Computed values

Task: estimate the r²SCAN result for KHf2(AsO4)3 (R-3c).
Answer: mean Bader charge on potassium atoms 0.90 e, mean Bader charge on hafnium atoms 2.84 e, mean Bader charge on arsenic atoms 2.94 e and mean Bader charge on oxygen atoms -1.28 e

Task: estimate the r2SCAN shifted to the HSE06 gap result for K4Mo5O15(SeO3)2·2H2O (C2).
Answer: refractive index at 589 nm for light polarized at 42° to a 1.93, index of refraction for b-polarized light (589 nm) 1.96 and refractive index at 589 nm at 24° to the c axis 2.00

Q: What does r²SCAN give for SrZrO3 (P4/mbm)?
A: The NN Zr–O separation is 2.09 Å and the NN Sr–O separation is 2.62 Å.

Task: estimate the r2SCAN+U result for Rb2CrCl2F4 (I4/mmm).
Answer: density of states effective mass for electrons 21 mₑ, conduction band effective density of states N_c at 300 K 2.4e+21 cm^-3, energy of the next same-spin conduction band above the lowest conduction band 1.44 eV, m_h* 6.4 mₑ, m_h* (DOS) 14 mₑ and valence-band effective DOS at 300 K 1.3e+21 cm^-3

Task: estimate the r²SCAN result for YAsO3 (P21/m) (remark: elastically unstable).
Answer: ρ_calc 5.60 g/cm3

Task: estimate the r²SCAN result for Pd2As2O7 (C2/c).
Answer: V_zz(As) 10.8 ×10²¹ V/m², quadrupole asymmetry parameter for arsenic 0.90, As quadrupolar coupling magnitude 81.0 MHz and max. NQR freq. (As) 45.7 MHz

Task: estimate the r²SCAN result for LaYCu (I4mm).
Answer: copper 3d occupation number per atom 9.7 and occupied Cu 3d band centre relative to E_F -3.16 eV

Q: What does r²SCAN give for CaPt2SnSi (P4/nmm)?
A: The enthalpy of formation is -0.9 eV/atom.

In experiments on CoSb3 (Im-3), the longitudinal speed of sound is 4623 m/s, or 4.623 km/s (skutterudite, 298 K), the transverse speed of sound is 2.788 km/s (skutterudite, 298 K), the mean speed of sound is 2.934 km/s and the Debye temperature is 307 K (skutterudite, 298 K, from elastic constants, 99.5% dense).
Task: estimate the r²SCAN result for CoSb3 (Im-3).
Answer: B/G 1.40, longitudinal wave velocity 4.87 km/s, transverse sound velocity 2.95 km/s, average sound velocity 3.26 km/s, Debye characteristic temperature 340 K and minimum phonon thermal conductivity 0.74 W m-1 K-1

Task: estimate the r²SCAN result for Sc3Pt2CuIn3 (P-62m).
Answer: mean Bader charge on scandium atoms 1.61 e, mean Bader charge on platinum atoms -1.86 e, mean Bader charge on copper atoms -0.75 e and mean Bader charge on indium atoms -0.12 e

Q: What does r²SCAN give for CsCa(CO3)2 (C2/c)?
A: The ρλ along the worst axis is 233 ×10⁻¹⁶ Ω m² and the current spin polarization is -100 %.

Task: estimate the r²SCAN result for AmZnSbO (P4/nmm).
Answer: mean Bader charge on americium atoms 1.82 e, mean Bader charge on zinc atoms 0.31 e, mean Bader charge on antimony atoms -0.80 e and mean Bader charge on oxygen atoms -1.32 e